Calculations on monoclinic Ge4 S1 Se2 Te1 in Pm with r2SCAN+rVV10 yield a calculated bandgap energy of 0.83 eV. Calculations on tetragonal Ge1 Mg4 O8 Si1 in I-4 with SevenNet-0 (machine-learned potential) yield a bulk modulus of 94 GPa. Calculations on rhombohedral Cs1 F2 Na1 in R-3m with SevenNet-0+D3(BJ) (machine-learned potential) (remark: without LO-TO splitting) yield an ω_max(Γ) of 265 1/cm. With DFT (PBEsol), we obtain for tetragonal Mo1 O6 W1 in P4/mmm a formation enthalpy of -2.07 eV atom⁻¹. Calculations on hexagonal Hf2 P1 in P-62m (+1.5% (0001) biaxial strain) with DFT (PBEsol) yield a mean density of states in a window of roughly ±0.2 eV centred on EF of 0.817 states/eV per atom, an E(ε) − E(0) of 6.968 meV/atom and a mean in-plane stress σ∥ (positive = tensile) of 3.509 GPa. Calculations on tetragonal O6 Ru1 Sr2 Ti1 in I4/m with DFT (r2SCAN) (remark: doubtful: it includes the strain energy of another functional's geometry) yield a formation enthalpy of -2.77 eV atom⁻¹. Calculations on monoclinic Ge2 Si3 in Cm (at a pressure of 2 GPa) with RPBE yield a calculated bandgap energy of 0.58 eV. When GaN (P63mc) is measured, the volume is 11.52 Å³/atom (diffraction). Calculations on hexagonal gallium(III) nitride with DFT-LDA yield a V/N of 11.1 A^3/atom. Experiment gives unstrained TiO2 (anatase, I41/amd) a hole mass of 0.8 m_e (298 K). Calculations on TiO2 in P3221 (+0.8% biaxial strain in the (0001) plane) with DFT (r2SCAN) (remark: doubtful) yield a hole effective mass (harmonic mean over directions) of 1.701 mₑ. Calculations on monoclinic Cd3 S2 Se2 Zn1 in Pm (-2.4% (001) biaxial strain) with DFT (PBEsol) yield a V/N of 24.3 A^3/atom. In the lab, W (Im-3m) shows a bulk modulus of 300 GPa (bcc, single crystal, 298 K, derived from measured single-crystal elastic constants). With r2SCAN+rVV10, we obtain for W in Im-3m a bulk modulus of 327 GPa. Calculations on tetragonal Ca1 Hf2 O6 Sr1 in P4/mmm with DFT (PBEsol) yield a formation enthalpy of -3.41 eV atom⁻¹. Calculations on Na6AsBi in P-6m2 with DFT (PBEsol) (remark: doubtful) yield a second-order elastic constant C44 of 8.05 GPa, an isotropic Poisson ratio (VRH) of 0.287, a longitudinal wave speed cL in a polycrystal of 3.300 km/s, an isotropic aggregate VS of 1.805 km/s and a θD from elastic constants of 198.3 K. Calculations on rhombohedral Ge1 Hf5 N8 in R-3m with PET-MAD-S 1.6 (machine-learned potential) yield a minimum optical phonon frequency ω_min at the Γ point (imaginary modes negative) of 73.55 1/cm. With DFT (PBE), we obtain for tetragonal O6 Sn1 Sr1 Ti2 in P4/mmm a minimum optical phonon frequency ω_min at the Γ point (imaginary modes negative) of -172.9 1/cm, a mean electronic dielectric constant ε∞ of 7.585 and a zero-frequency electronic refractive index (directional average) of 2.754. In experiments on PdSb (P63/mmc), the volume is 20.10 Å³/atom (diffraction). With DFT (PBEsol), we obtain for PdSb in F-43m a V/N of 25.9 A^3/atom. With DFT-LDA, we obtain for monoclinic silver orthophosphate in C2/c (+2% (010) biaxial strain) a conduction-band effective mass of 0.62 mₑ. With MACE-MPA-0 (machine-learned potential), we obtain for Li3TlTe3 in Pm-3m a Hill-averaged shear modulus GH of 10.45 GPa, a VRH-averaged elastic modulus E of 28.02 GPa, a second-order elastic constant C11 of 51.10 GPa, a second-order elastic constant C12 of 18.53 GPa and a second-order elastic constant C44 of 7.70 GPa. In the lab, unstrained BaTiO3 (tetragonal, P4mm) shows a smallest direct gap of 3.05 eV (single crystal, 298 K, from k^2 extrapolation, optical absorption edge). With GW (G0W0@PBEsol), we obtain for rhombohedral BaTiO3 in R3m (-4.5% uniaxial strain along [0001], other dimensions held) a calculated minimum direct energy gap of 3.364 eV. Calculations on monoclinic Cd1 Mg1 O3 Zn1 in Cm with DFT (PBEsol) yield a hole effective mass (harmonic mean over directions) of 0.511 mₑ. With r2SCAN+rVV10, we obtain for alpha-germanium monotelluride a ΔE relative to the B1 phase of -27.70 meV/atom. With DFT (r2SCAN), we obtain for orthorhombic Au3 In1 O2 in Pmma (uniaxial strain ε = +2.25% along [001]) a mean density of states in a window of roughly ±0.4 eV centred on EF of 0.156 states/eV per atom, an E(ε) − E(0) of 0.316 meV/atom and a uniaxial stress σ (positive in tension) of 0.308 GPa. With MACE-MPA-0 (machine-learned potential), we obtain for tetragonal Bi4 Ge1 in I4/mmm a formation enthalpy of 0.16 eV atom⁻¹. Calculations on Cs2NaGaF6 in Fm-3m with DFT (PBE) yield a V/N of 17.4 A^3/atom. With DFT-LDA, we obtain for rhombohedral Co2 Cu1 Ni2 in R3m a V/N of 10.2 A^3/atom. With DFT (PBE), we obtain for orthorhombic Mo2 Ti1 in Fmmm (uniaxial strain ε = -2% along [010]) a first-shell Ti bond distance (max.) of 2.748 Å and an average strain perpendicular to the loading direction of 0.659 %. With DFT (PBEsol), we obtain for tetragonal germanium in I4/mmm (initial structure: I4/mmm) a mean density of states in a window of roughly ±0.4 eV centred on EF of 0.447 states/eV per atom and a ΔE vs. the cubic diamond phase of 249.5 meV/atom. Calculations on Al6As5Sb in P3m1 (+0.5% biaxial strain in the (0001) plane) with DFT (PBE) yield an ε⊥ (normal to the (0001) plane) of -0.245 %. With DFT-LDA, we obtain for tetragonal Mn6 N2 Ni1 Pt1 in P4/mmm (-1.2% (001) biaxial strain) a mean density of states in a window of roughly ±0.2 eV centred on EF of 1.136 states/eV per atom and a mean in-plane stress σ∥ (positive = tensile) of -9.733 GPa. With DFT (PBEsol), we obtain for YPtSb in F-43m (-1% biaxial strain in the (001) plane) (remark: without LO-TO splitting) an ω_max(Γ) of 192 1/cm. Calculations on PbZn2PSb in P4mm with PET-OMAD-S (machine-learned potential) yield a V/N of 24.6 A^3/atom. Experiment gives Si (Fd-3m) a volume of 20.02 Å³/atom (diffraction). Calculations on hexagonal diamond silicon with DFT (r2SCAN) yield a V/N of 20.1 A^3/atom.